DFT results

compound  symmetry  case  method  result  observed
tetragonal Pb2HfTiO6  I4mm, no. 107  -  r2SCAN  hole eff. mass (directional harmonic avg.) 0.531 mₑ  -
orthorhombic HfGe2SiO8  Cmm2, no. 35  -  HSEsol  computed E_g^dir 4.408 eV  -
Hf2TeSeS2  -  isolated sheet, in-plane strain: +0.5%, biaxial  PBEsol  computed E_g^dir 0.544 eV  -
BaPt2S3  P41212  +1.6% biaxial strain in the (001) plane  PET-OMAD-S (machine-learned potential)  mean atomic volume 23.7 Å³ per atom  unstrained BaPt2S3 (P41212): volume 23.55 Å³/atom (diffraction)